Q: What does HSE06+D3(BJ) give for Pt1 Se3 Te1 Zr1 (space group Cm, no. 8) (1 GPa)?
A: The DOS within ~0.2 eV of E_F is 0.089 states/eV per atom.

Q: What does PBEsol give for Zr3NbCN2 (space group Imm2)?
A: The DOS within ~0.2 eV of E_F is 0.468 states/eV per atom.

Task: estimate the SG4 result for Au1 F4 Rb1 (space group P4/mmm, no. 123) (cell parameters taken from CsAuF4).
Answer: DOS within ~0.2 eV of E_F 0.159 states/eV per atom

Q: What does HSE06 give for CoRuCuAl2 (space group P4mm) (+1.8% shear strain between [001] and [100])?
A: The DOS within ~0.2 eV of E_F is 0.483 states/eV per atom.

Q: What does PBEsol give for Heusler NbCo2Al (-1.5% uniaxial deformation along [001], cell otherwise fixed)?
A: The DOS within ~0.2 eV of E_F is 0.424 states/eV per atom, the average electron speed at the Fermi level is 2.788 10⁵ m/s, the spin polarization near the Fermi level is 29.84 %, the largest on-site spin moment is 1.016 μ_B, the E_strain is 3.012 meV/atom and the uniaxial stress σ (positive in tension) is -4.838 GPa.
When unstrained NbCo2Al (Fm-3m) is measured, the ordered moment is 0.67 μB (for Co).

Task: estimate the r2SCAN result for Ce3 Co2 Zn2 (space group C2/m, no. 12) (3 GPa).
Answer: DOS within ~0.2 eV of E_F 1.484 states/eV per atom

Task: estimate the r2SCAN result for Bi1 Ca1 Cu1 (space group P4/nmm, no. 129).
Answer: DOS within ~0.2 eV of E_F 0.104 states/eV per atom

Q: What does SG4 give for Cu1 In3 Lu4 (space group P4/mmm, no. 123) (+1.6% biaxial strain parallel to (001)) (remark: doubtful)?
A: The DOS within ~0.2 eV of E_F is 0.679 states/eV per atom.

Task: estimate the r2SCAN result for MoW2Ge (space group Ama2) (on the lattice of MoCr2Ge).
Answer: DOS within ~0.2 eV of E_F 0.370 states/eV per atom

Task: estimate the PBEsol result for In1 Mn2 Rh3 (space group P4/mmm, no. 123).
Answer: DOS within ~0.2 eV of E_F 0.619 states/eV per atom, spin polarization near the Fermi level 76.31 %, largest on-site spin moment 3.421 μ_B, spin-orbit-induced magnetic anisotropy energy (positive for an easy axis) 0.086 meV/atom, MAE per unit volume (positive for easy-axis anisotropy) 0.964 MJ/m³ and orbital magnetic moment of the most magnetic element 0.028 μ_B

Q: What does PBEsol give for Ca2 S2 Se2 Ti1 (space group I4/mmm, no. 139) (cell parameters taken from Ca2HfS2Se2)?
A: The DOS within ~0.2 eV of E_F is 0.234 states/eV per atom.

Q: What does PBEsol give for Cu3AsS4 (space group I-42m)?
A: The DOS within ~0.2 eV of E_F is 0.166 states/eV per atom.

Task: estimate the PBEsol result for Cu1 F6 Na2 Tl1 (space group Fm-3m, no. 225).
Answer: DOS within ~0.2 eV of E_F 0.265 states/eV per atom, spin polarization near the Fermi level -72.38 % and largest on-site spin moment 0.291 μ_B

Task: estimate the r2SCAN result for Mo4 Ti5 (space group P-3m1, no. 164) (+1.2% biaxial strain parallel to (10-10)).
Answer: DOS within ~0.2 eV of E_F 1.123 states/eV per atom, E_strain 3.225 meV/atom and average in-plane stress (tensile positive) 2.302 GPa

Task: estimate the N12 result for Ag1 Zn5 (space group Cmmm, no. 65) (+2.4% biaxial strain parallel to (001)).
Answer: DOS within ~0.2 eV of E_F 0.285 states/eV per atom

Task: estimate the PBEsol result for Al2 K2 O2 S1 Te1 (space group Pmm2, no. 25).
Answer: DOS within ~0.2 eV of E_F 0.171 states/eV per atom

Q: What does LDA give for Sc2GaZn (space group Fm-3m)?
A: The DOS within ~0.2 eV of E_F is 0.662 states/eV per atom and the average electron speed at the Fermi level is 2.973 10⁵ m/s.

Q: What does WC give for Zr3PdNiCuAl3 (space group P-6) (+0.75% biaxial strain in the (11-20) plane)?
A: The DOS within ~0.2 eV of E_F is 0.627 states/eV per atom.

Q: What does revTPSS give for Mo2PtS6 (space group P-3m1)?
A: The DOS within ~0.2 eV of E_F is 0.268 states/eV per atom.

Q: What does TM give for Al5 Co2 Ni2 Rh1 (space group P4/mmm, no. 123) (remark: doubtful: the cell isn't fully relaxed)?
A: The DOS within ~0.2 eV of E_F is 0.506 states/eV per atom.

Task: estimate the OFR2 result for Hf2IrGa3 (space group R-3m).
Answer: DOS within ~0.2 eV of E_F 0.506 states/eV per atom

Task: estimate the WC result for Al1 Ta4 W5 (space group P4/mmm, no. 123).
Answer: DOS within ~0.2 eV of E_F 0.730 states/eV per atom

Task: estimate the r2SCAN+D4 result for Al5NAs2Bi2 (space group R3m).
Answer: DOS within ~0.2 eV of E_F 0.154 states/eV per atom

Task: estimate the LDA result for Ti7Ni (space group Im-3m).
Answer: DOS within ~0.2 eV of E_F 2.070 states/eV per atom

Q: What does revTPSS give for ScGa2Al2 (space group I4/mmm) (on the lattice of YbGa2Al2)?
A: The DOS within ~0.2 eV of E_F is 0.539 states/eV per atom.

Q: What does BLYP give for Ca2 Ir1 O4 (space group I4/mmm, no. 139) (cell parameters taken from Sr2IrO4)?
A: The DOS within ~0.2 eV of E_F is 0.563 states/eV per atom.

Q: What does GAM give for F6 Pb1 V1 (space group R-3m, no. 166)?
A: The DOS within ~0.2 eV of E_F is 0.909 states/eV per atom, the spin polarization near the Fermi level is 100 % and the largest on-site spin moment is 1.056 μ_B.

Task: estimate the SG4 result for Ag1 Cu4 Ir3 (space group Pmm2, no. 25).
Answer: DOS within ~0.2 eV of E_F 0.906 states/eV per atom

Task: estimate the r2SCAN result for La2GaO2 (space group I4/mmm).
Answer: DOS within ~0.2 eV of E_F 0.987 states/eV per atom

Task: estimate the WC result for MnFe3 (space group P2/m).
Answer: DOS within ~0.2 eV of E_F 1.080 states/eV per atom, average electron speed at the Fermi level 2.806 10⁵ m/s, spin polarization near the Fermi level 42.10 % and largest on-site spin moment 2.098 μ_B

Q: What does r2SCAN give for MnFeGe2 (space group P4/mmm) (-0.75% biaxial strain in the (100) plane) (remark: doubtful: this method may have relaxed the cell to another structure than the given one)?
A: The DOS within ~0.2 eV of E_F is 0.672 states/eV per atom, the average electron speed at the Fermi level is 3.601 10⁵ m/s, the spin polarization near the Fermi level is -33.89 %, the largest on-site spin moment is 3.445 μ_B and the average in-plane stress (tensile positive) is -0.076 GPa.

Task: estimate the PBEsol result for ZrSnPtTe6 (space group Cm).
Answer: DOS within ~0.2 eV of E_F 0.329 states/eV per atom